DFT results

## Nb4VGa3 [I4/mcm]
SevenNet-0 (machine-learned potential) results
formation energy per atom: -0.33 eV per atom

## Cd3S2Te [#43]
HSE results
remark: doubtful: it includes the strain energy of another functional's geometry
formation energy per atom: -0.67 eV per atom

## Ru3Co5 [#25]
GGA-PBEsol results
formation energy per atom: 0.10 eV per atom

## Cu4Zn4Al [I4/mmm]
HSE results
remark: doubtful: it includes the strain energy of another functional's geometry
formation energy per atom: -0.07 eV per atom

## Sr2Bi2O4BrCl [#6]
MACE-MPA-0 (machine-learned potential) results
formation energy per atom: -2.14 eV per atom

## Fe2PdB2 [#127]
revTPSS results
remark: doubtful: it includes the strain energy of another functional's geometry
formation energy per atom: -0.16 eV per atom

## Ti2Mo3Si3 [#72]
HSE results
remark: doubtful: it includes the strain energy of another functional's geometry
formation energy per atom: -0.64 eV per atom

## Ba2Pt2Au2BiAsSb2 [#6]
DFT-LDA results
remark: doubtful: it includes the strain energy of another functional's geometry
formation energy per atom: -0.70 eV per atom

## Cr2AuSe4 [#227]
vdW-DF-C09 results
remark: doubtful: it includes the strain energy of another functional's geometry
formation energy per atom: -0.27 eV per atom

## WMoSSe3 [#10], freestanding sheet, 1 layer
r2SCAN+D3(BJ) results
formation energy per atom: -0.68 eV per atom

## Na4NpO5 [#87]
r²SCAN results
formation energy per atom: -2.44 eV per atom
expt.: formation enthalpy -2300 kJ/mol (298.15 K, solution calorimetry)

## LaAuZn2Ge [#107]
HSE results
remark: doubtful: it includes the strain energy of another functional's geometry
formation energy per atom: -0.64 eV per atom

## Hf3Zr4Sc5Co2Bi4 [#38]
r²SCAN results
formation energy per atom: -0.37 eV per atom

## Pt2AgGa2 [#127]
PET-MAD-S 1.6 (machine-learned potential) results
formation energy per atom: -0.50 eV per atom

## Zr4PtGa [#124]
r2SCAN-L results
remark: doubtful: it includes the strain energy of another functional's geometry
formation energy per atom: -0.61 eV per atom

## ThP2S6 [#84]
HSE results
remark: doubtful: it includes the strain energy of another functional's geometry
formation energy per atom: -0.97 eV per atom